1. orthorhombic ordered Cs0.75Li0.25Pb (space group Cmcm): GGA-PBE volume 44.5 Å³ per atom
2. monoclinic FeS2O6F2 (space group C2): r2SCAN+U site magnetic moment (max.) 3.51 μ_B, magnetisation μ0M 0.00 T, energy advantage of parallel spin alignment over the best alternative arrangement -1 meV per magnetic atom
3. tetragonal LaRh4In4 (space group I4/mmm): r²SCAN volume 19.5 Å³ per atom
4. hexagonal TaRe6B3 (space group P63mc): r²SCAN volume 12.2 Å³ per atom
5. tetragonal Sc4FeOsTl2 (space group P4/mmm): r²SCAN volume 19.7 Å³ per atom
6. hexagonal VBrCl (space group P63mc): r2SCAN+rVV10 total magnetic moment per atom 0.00 μB/atom
7. FeTi2MoO7 (space group P-1): r2SCAN+U calculated band-gap energy 0.72 eV
8. EuPt5InP2 (space group P4/mmm): r²SCAN volume 16.6 Å³ per atom
9. rhombohedral W3N5H3 (space group R3m): r²SCAN volume 9.1 Å³ per atom
10. cubic MgSiF6 (space group Fm-3m): HSE total magnetic moment per atom 0.00 μB/atom
11. rhombohedral CuCrS2 (space group R3m): GGA-PBE total magnetic moment per atom 0.00 μB/atom
12. orthorhombic HfMoGe (space group Pnma), spin-paired calculation: r²SCAN volume 17.1 Å³ per atom
13. LaVO3 (space group Pnma): GGA-PBE site magnetic moment (max.) 1.28 μ_B, magnetisation μ0M 0.00 T, modulus of the electron spin polarization P(EF) 0.0 %, energy advantage of parallel spin alignment over the best alternative arrangement -33 meV per magnetic atom [experimental value: ordered moment 1.3 μB (distorted perovskite, for V, neutron scattering)]
14. V2B2O5 (space group P21): r2SCAN+U E_form -2.45 eV atom⁻¹
15. tetragonal ReOsAl3Si (space group P4/mmm): r²SCAN density 9.83 g/cm^3, crystal binding energy relative to isolated atoms 5.74 eV atom⁻¹
16. orthorhombic VTcB2 (space group Imma): r²SCAN calculated band-gap energy 0.00 eV
17. triclinic Ag3Co2F10 (space group P-1): r²SCAN density 5.17 g/cm^3, decomposition energy (negative if stable) 25 meV atom⁻¹, crystal binding energy relative to isolated atoms 3.53 eV atom⁻¹
18. monoclinic LiF·2H2O (space group C2): r2SCAN+rVV10 E_form -1.54 eV atom⁻¹
19. monoclinic SnRuS (space group P21/c): GGA-PBE total magnetic moment per atom 0.00 μB/atom
20. NaNi4Sn2 (space group I4/mcm): r2SCAN+rVV10 E_form -0.12 eV atom⁻¹
21. monoclinic CsAlTi2O6 (space group C2/c): r2SCAN+rVV10 shear modulus 38.2 GPa, E-modulus 99.9 GPa
22. monoclinic Ga2S3 (space group C2/m): r2SCAN, on the structure from r2SCAN, of the electrons alone, at long wavelengths n_r2SCAN 2.708, birefringence Δn (r2SCAN) 0.069 [experimental value: Ga2S3 (β, monoclinic, Cc): size of the birefringence 0.0239 (single crystal)]
23. monoclinic NaNbOBr4 (space group C2): rev-vdW-DF2 density 4.12 g/cm^3
24. tetragonal Ti4MoGeB2 (space group I4/mcm): r²SCAN E_form -0.74 eV atom⁻¹
25. triclinic Co2SbO5 (space group P1): r2SCAN+U site magnetic moment (max.) 2.70 μ_B, magnetisation μ0M 0.00 T, energy advantage of parallel spin alignment over the best alternative arrangement -83 meV per magnetic atom
26. cubic Rb2AuRhBr6 (space group Fm-3m): HSEsol volume 28.4 Å³ per atom
27. L21 SmAu2In: r²SCAN (remark: 4f moments left out) total magnetic moment per atom 0.00 μB/atom
28. double perovskite BaNdCo2O6: GGA-PBE bulk modulus K 162 GPa
29. hexagonal Ta7Co3 (space group P6/mmm): r²SCAN density 15.29 g/cm^3, decomposition energy (negative if stable) 146 meV atom⁻¹, crystal binding energy relative to isolated atoms 7.00 eV atom⁻¹, DOS at EF 0.78 per eV per atom
30. trigonal Ba2Sr2Ta2O9 (space group P-3m1): r2SCANh calculated band-gap energy 4.86 eV
31. trigonal Bi2CdO6 (space group P-31m): HSE calculated band-gap energy 1.35 eV
32. orthorhombic Tl2Au4Se3 (space group Pmmn), gap: HSE06, wavelength: 589, thickness: 500: an independent-particle absorption spectrum with spin-orbit coupling (PBE, with HSE06's shift) calculated optical absorption edge minus bandgap (with SOC) 0.11 eV, spread of the absorption onset energy E_onset between polarisations (with SOC) 0.26 eV, absorption coefficient at 589 nm with SOC 14.91 per μm, maximum theoretical photovoltaic efficiency of a 500 nm thick absorber layer including spin-orbit coupling 30.1 %, real part of the complex refractive index at 589 nm including spin-orbit effects 4.74, Δn (589 nm, with SOC) 0.883